{"compound": "V2O5", "space_group": "Pnma", "method": "r²SCAN+rVV10", "ΔEf [eV per atom]": -2.5, "experiment": "V2O5 (Pmmn): formation enthalpy -1550 kJ/mol (298 K, Kubaschewski thermochemical tables)"}
{"compound": "Mo2Mn4ZnAl", "space_group": "R-3m", "method": "GGA-PBE", "ΔEf [eV per atom]": 0.0}
{"compound": "Mn2CuKS3", "space_group": "Fmmm", "method": "GGA-PBE", "ΔEf [eV per atom]": -0.8}
{"compound": "Al4Nb4Ti2C9", "space_group": "R-3m", "method": "r²SCAN", "ΔEf [eV per atom]": -0.5}
{"compound": "CaLa2Ru", "space_group": "Pnma", "method": "r²SCAN", "ΔEf [eV per atom]": -0.2}
{"compound": "TiVMn2Ga", "space_group": "I4mm", "method": "r²SCAN", "ΔEf [eV per atom]": -0.3}
{"compound": "Cu2O3", "space_group": "R-3c", "method": "GGA-PBE", "ΔEf [eV per atom]": -0.4}
{"compound": "RuMnLaO6", "space_group": "P4/nmm", "method": "r²SCAN", "ΔEf [eV per atom]": -2.1}
{"compound": "PaCuGe", "space_group": "P63/mmc", "method": "GGA-PBEsol", "ΔEf [eV per atom]": -0.4}
{"compound": "K4Au7Ge2", "space_group": "R-3m", "method": "r²SCAN", "ΔEf [eV per atom]": -0.4}
{"compound": "MoLiRb2F6", "space_group": "Fm-3m", "method": "r²SCAN+U", "ΔEf [eV per atom]": -3.0}
{"compound": "Ru3ZrSr4O12", "space_group": "P21/c", "method": "r²SCAN", "ΔEf [eV per atom]": -2.4}
{"compound": "Ru3Mn3NaP4", "space_group": "P-6m2", "method": "GGA-PBE", "ΔEf [eV per atom]": -0.5}
{"compound": "CuB2PS2", "space_group": "I-4m2", "method": "r²SCANh", "ΔEf [eV per atom]": -0.4}
{"compound": "IrOs2PaB2", "space_group": "Cmmm", "method": "GGA-PBEsol", "ΔEf [eV per atom]": -0.5}
{"compound": "BaAl2O7B2", "space_group": "C2", "method": "r²SCAN", "ΔEf [eV per atom]": -3.0}
{"compound": "Ni2PbF6", "space_group": "R32", "method": "r²SCAN", "ΔEf [eV per atom]": -2.3}
{"compound": "Na4P2Se6", "space_group": "Cmce", "method": "r²SCAN", "ΔEf [eV per atom]": -0.9}
{"compound": "CoSrKH6", "space_group": "F-43m", "method": "GGA-PBE", "ΔEf [eV per atom]": -0.4}
{"compound": "Co2BaSb2", "space_group": "I4/mmm", "method": "r²SCAN+rVV10", "ΔEf [eV per atom]": -0.4}
{"compound": "CuCsTe4", "space_group": "P21/c", "method": "r²SCAN+rVV10", "ΔEf [eV per atom]": -0.4}
{"compound": "CdI2-type VI2", "space_group": "P-3m1", "method": "r²SCAN+U+rVV10", "ΔEf [eV per atom]": -0.8, "experiment": "formation enthalpy -63 kcal/mol (CdI2 type, 298 K)"}
{"compound": "Rb2AgCuBr6", "space_group": "I4/mmm", "method": "r²SCAN+rVV10", "ΔEf [eV per atom]": -1.1}
{"compound": "BeMnF3", "space_group": "Pm-3m", "method": "r²SCAN+U", "ΔEf [eV per atom]": -2.2}
{"compound": "CaHfF6", "space_group": "P-31c", "method": "r²SCAN", "ΔEf [eV per atom]": -4.1}
{"compound": "K3CrO4", "space_group": "I-42m", "method": "GGA-PBE", "ΔEf [eV per atom]": -1.8}
{"compound": "Os2Ru2Cr", "space_group": "P63/mmc", "method": "r²SCAN", "ΔEf [eV per atom]": 0.1}
{"compound": "K2PtSb2", "space_group": "Cmcm", "method": "r²SCAN", "ΔEf [eV per atom]": -0.5}
{"compound": "InRhGd", "space_group": "P-62m", "method": "r²SCAN", "ΔEf [eV per atom]": -0.8}
{"compound": "MgMn2MoO6", "space_group": "R3", "method": "r²SCAN", "ΔEf [eV per atom]": -2.2}
{"compound": "RbBiF4", "space_group": "P-3m1", "method": "HSE", "ΔEf [eV per atom]": -2.6}
{"compound": "ZnRu4LiP4", "space_group": "Cmmm", "method": "r²SCAN", "ΔEf [eV per atom]": -0.6}